DFT results

CuAu-type copper indium selenide
functional: r²SCAN
unit cell dimension a: 4.124 angstrom
c: 5.780 angstrom
calculated density: 5.680 g/cm³
average nearest-neighbour interatomic distance: 2.473 angstrom
experiment: CuInSe2 (chalcopyrite, I-42d): density 5.77 g/cm³

tetragonal TlInTe2 (I4/mcm), at 3 GPa
functional: PBEsol
remark: doubtful: the gap is so narrow that the bands may be crossed or inverted
theoretical minimum vertical band gap: 0.360 eV

Sc2AlN3 (P21/m)
functional: LDA
hole conductivity effective mass (directional harmonic mean): 0.431 mₑ

tungsten dinitride (WN2) (P6422)
functional: optB88-vdW
volume per atom: 21.2 Å³/atom
experiment: WN2 (R-3m): volume 13.18 Å³/atom (diffraction)

AlPSiSe (P3m1), on the lattice of AlAsSiSe
functional: r²SCAN+D3(BJ)
average nearest-neighbour interatomic distance: 2.380 angstrom
average distance from the P site to its 3 nearest neighbors: 2.340 angstrom

calcium magnesium silicide (CaMgSi) (F-43m)
functional: PBEsol
hole conductivity effective mass (directional harmonic mean): 1.131 mₑ
shear modulus (VRH average): 31.53 GPa
Young's modulus (Voigt–Reuss–Hill average): 77.01 GPa
C11: 101.9 GPa
C12: 18.17 GPa

Sr3PBr3 (Pm-3m)
functional: PBEsol
remark: without LO-TO splitting
highest Γ-point phonon frequency: 192 cm⁻¹

Tl4H3F (I4/mmm)
functional: HSE06
electronic DOS in a window of about ±0.2 eV centered on the Fermi energy: 0.122 states/eV per atom